DFT results

formula	symmetry	method	theoretical least direct gap [eV]	observed
Li3IBr2	Cmc21	HSE06	5.60	-
KTaO$_3$	Pm$\bar{3}$m, #221	HSE06	4.23	smallest direct gap 4.35 eV (single crystal, spectroscopic ellipsometry)
Cs$_3$AuSn$_4$	Pmmn, #59	HSE06	1.17	-
Ra2SrI6	Immm	HSE06	4.43	-